Q: What does BEEF-vdW give for Ga2AlSbAs2 in C222?
A: The average DOS within approximately ±0.4 eV of the Fermi level is 0.379 states/eV per atom.

Task: estimate the GGA-PBEsol result for 10H-SiC in P3m1 (-0.5% uniaxial strain along [0001]) (remark: without LO-TO splitting).
Answer: highest-frequency Γ mode without LO–TO splitting 950 1/cm
As measured, unstrained SiC (3C (zinc blende), F-43m) has a highest zone-centre phonon of 797.5 cm⁻¹ (292 K, FTIR reflectance).

Task: estimate the HSE result for YSc5WO12 in P1 (+1% biaxial strain in the (001) plane).
Answer: calculated E$_{g}$^dir 4.764 eV

Task: estimate the LDA result for Hf2TiS2Se4 in P3m1.
Answer: average DOS within approximately ±0.2 eV of the Fermi level 0.153 states/eV per atom

Q: What does r²SCAN give for the molybdenum gallium carbide Mo$_{3}$GaC$_{2}$ in P6$_{3}$/mmc (on the lattice of V3GaC2)?
A: The average nearest-neighbor distance ⟨d$_{NN}$⟩ is 2.142 angstrom and the average first-shell bond length around the Mo site is 2.072 angstrom.

Task: estimate the r²SCAN result for ordered In$_{0.75}$Ga$_{0.25}$N in Pm (remark: without LO-TO splitting).
Answer: highest-frequency Γ mode without LO–TO splitting 626 1/cm

Task: estimate the GGA-PBEsol result for Ba$_{2}$ZnAl intermetallic in R3m.
Answer: softest optical mode frequency at q = 0 (negative if unstable) 42.13 1/cm, phonon-limited in-plane resistivity ρ$_{ab}$ at room temperature 118.9 uOhm cm, phonon-limited electrical resistivity ρ$_{c}$ at room temperature 179.1 uOhm cm, electron-phonon mass enhancement parameter λ 0.716 and electron mean free path at room temperature 2.325 nm

Task: estimate the GGA-PBEsol result for GaAlB2As4 in Amm2 (remark: doubtful).
Answer: average electron effective mass 0.27 m₀

Q: What does GGA-PBEsol give for CaSn2Se3 in P-3m1 (remark: without LO-TO splitting)?
A: The highest-frequency Γ mode without LO–TO splitting is 207 1/cm.

Q: What does PET-OMAD-S (machine-learned potential) give for MgCdZn$_{4}$Se$_{2}$Te$_{4}$ in C222?
A: The heat of formation is -0.5 eV per atom.

Task: estimate the GGA-PBEsol result for AgGaSe$_{2}$O$_{8}$ in C2/m (-3% biaxial strain in the (001) plane, other dimensions held) (remark: doubtful).
Answer: ε$_{s}$ 10

Task: estimate the r2SCAN+SOC result for the titanium tantalum indium carbide TiTaInC in P$\bar{6}$m2 (on the lattice of TiVInC).
Answer: average DOS within approximately ±0.2 eV of the Fermi level 0.309 states/eV per atom

Task: estimate the OFR2 result for HfZrTiSe$_{4}$S$_{2}$ in Cm (remark: doubtful: it includes the strain energy of another functional's geometry).
Answer: formation energy referenced to the Cm phases of HfZrTiS$_{6}$ and HfZrTiSe$_{6}$ -3.983 meV atom⁻¹

Q: What does PET-OMAD-S (machine-learned potential) give for Sc$_{3}$Sb$_{2}$Se in Immm?
A: The softest optical mode frequency at q = 0 (negative if unstable) is 57.66 1/cm.

Q: What does HSE give for CuHg2GaS4 in I-4?
A: The calculated E$_{g}$^dir is 1.045 eV and the harmonic average of the effective mass of holes over crystal directions is 0.304 m₀.

Q: What does PET-OMAD-S (machine-learned potential) give for epsilon1-Cu$_{3}$Ge (remark: without LO-TO splitting)?
A: The highest-frequency Γ mode without LO–TO splitting is 230 1/cm.

Task: estimate the PET-OMat-S (machine-learned potential) result for Cd$_{2}$Hg$_{3}$S$_{3}$Se$_{2}$ in Imm2 (+1.2% biaxial strain in the (001) plane).
Answer: volume per atom 28 Å³ per atom

Task: estimate the HSE result for ordered Sn$_{0.125}$Si$_{0.875}$ in P3m1 (remark: doubtful).
Answer: calculated E$_{g}$ 0.2 eV

Q: What does PET-MAD-S 1.6 (machine-learned potential) give for SrSeO$_{4}$ in I4$_{1}$/a (-2.25% biaxial strain in the (001) plane)?
A: The strain energy E$_{s}$ is 7.286 meV atom⁻¹ and the average in-plane normal stress (+ tensile, − compressive) is -3.900 GPa.

Task: estimate the AK13 result for CaMg2Se3 in P-3m1.
Answer: calculated E$_{g}$^dir 4.342 eV

Task: estimate the GGA-PBEsol result for CdAgCu intermetallic in I4mm.
Answer: ρ$_{0λ}$ averaged over transport directions 8.181 10⁻¹⁶ Ω m², (ρλ)_ab 7.803 10⁻¹⁶ Ω m², ρλ along the c-axis 9.060 10⁻¹⁶ Ω m² and ν (Hill average) 0.388

Task: estimate the HSE result for half-Heusler NaZnSb in F$\bar{4}$3m.
Answer: heat of formation -0.3 eV per atom

Q: What does r²SCAN give for Sc3Au2Zn in P4/mmm?
A: The softest optical mode frequency at q = 0 (negative if unstable) is 53.41 1/cm.

Task: estimate the r²SCAN result for the zinc indium sulfide Zn$_{5}$In$_{2}$S$_{8}$ in I$\bar{4}$m2 (remark: without LO-TO splitting).
Answer: highest-frequency Γ mode without LO–TO splitting 345 1/cm

Q: What does r²SCAN give for NaSbS2 in R3m?
A: The average electron effective mass is 0.25 m₀.

Q: What does N12 give for the cesium gold bromide Cs$_{3}$AuBr$_{2}$ in I4/mmm?
A: The elastic stiffness coefficient c$_{44}$ is -1.57 GPa.

Task: estimate the LDA result for WNi$_{4}$ intermetallic in I4/mmm.
Answer: volume per atom 11 Å³ per atom
In the lab, WNi4 (I4/m) shows a volume of 11.67 Å³/atom (diffraction).

Q: What does MACE-MPA-0 (machine-learned potential) give for TiCr2 in Fd-3m (+1.5% biaxial strain in the (001) plane)?
A: The strain energy E$_{s}$ is 2.377 meV atom⁻¹ and the average in-plane normal stress (+ tensile, − compressive) is 1.900 GPa.

Q: What does r2SCAN+rVV10 give for Ta$_{10}$CoIr intermetallic in C2/m?
A: The volume per atom is 17 Å³ per atom.

Q: What does GGA-PBEsol give for the sodium lithium indium selenide NaLiIn$_{2}$Se$_{4}$ in I$\bar{4}$?
A: The calculated E$_{g}$^dir is 1.531 eV.

Q: What does HISS give for CsBrCl$_{2}$ in R$\bar{3}$m?
A: The elastic Debye temperature θ$_{D}$ is 126.0 K.

Q: What does GGA-PBEsol give for Mg2AuCu in Fm-3m (remark: without LO-TO splitting)?
A: The highest-frequency Γ mode without LO–TO splitting is 275 1/cm.